Computed values

According to PBE+D3, CsKH2F4 (space group I422) (remark: doubtful) has a harmonic average of the effective mass of holes over crystal directions of 4.181 m_0.

According to DFT (PBE), Hf2TiCN2 (space group P-3m1) has a density of electronic states g(E) within roughly 0.4 eV on either side of the Fermi level of 0.338 states/eV per atom.

At the r²SCAN+D3(BJ) level, NaAuCu2Hg2I8 (space group F222) (remark: doubtful: it includes the strain energy of another functional's geometry) shows a ΔE_f of -0.57 eV atom⁻¹.

At the PET-OMat-S (machine-learned potential) level, γ-tellurium dioxide (001) (space group P212121) (8.8 Å film) shows a surface energy of 0.45 J/m².

At the DFT-LDA level, Cd4Se3Te (space group Pmm2) shows a ΔE_f of -0.48 eV atom⁻¹.

At the DFT (PBEsol) level, ThAl2 (11-20) (space group P6/mmm) (4.4 Å film) shows a surface energy of 1.59 J/m².

According to DFT (PBEsol), the neutral platinum vacancy in BaSrPt2As2 (space group P-3m1) (24-atom cell) (remark: doubtful) has a density of electronic states g(E) within roughly 0.4 eV on either side of the Fermi level of 0.520 states/eV per atom.

At the PBE+D3(BJ) level, an iodine-on-selenium substitution (site 1 of 3) in Ga4TeSe3 (space group P3m1) (under +2.4% of biaxial strain in the (0001) plane, 1 in 12) (remark: doubtful) shows a substitution energy E_sub of 0.90 eV.

At the DFT (PBEsol) level, the neutral titanium vacancy (next to 2 Ge and 8 Si) in Ti2GeSi3 (space group C2) (36-atom cell) shows a mean radial displacement of the defect's first coordination shell (positive outward) of -0.040 Å and a maximum host-atom displacement of 0.180 Å.

In experiments on GaSe (P-6m2), the ionisation energy is 5.4 eV (ultraviolet photoemission in ultrahigh vacuum). At the PBE+D3(BJ) level, a nanosheet of delta-gallium(II) selenide (space group P63mc) (3 layers) shows a VBM depth below vacuum of 5.30 eV.

At the DFT-LDA level, the (0001) surface of beta-Ge3N4 (space group P63/m) (7.7 Å film) (remark: doubtful: it includes the strain energy of another functional's geometry) shows a surface energy of 2.40 J/m².

As measured, TaC (Fm-3m) has a volume of 11.04 Å³/atom (diffraction). According to DFT (PBE), WC-type tantalum monocarbide has a volume per atom of 11.6 A^3/atom.

At the PBE+D4 level, B2AsSb (11-20) (space group R3m) (7.0 Å film) shows a surface energy of 1.50 J/m².

At the SevenNet-0 (machine-learned potential) level, WTiC2 (space group P-6m2) shows a volume per atom of 12.2 A^3/atom.

At the DFT-LDA level, PbSiC2 (11-20) (space group P3m1) (3.4 Å film) shows an E_vac − E_CBM of 4.48 eV.

At the vdW-DF2 level, zinc monoarsenide (010) (space group Pbca) (3.7 Å film) (remark: doubtful: it includes the strain energy of another functional's geometry) shows a surface energy of 0.36 J/m².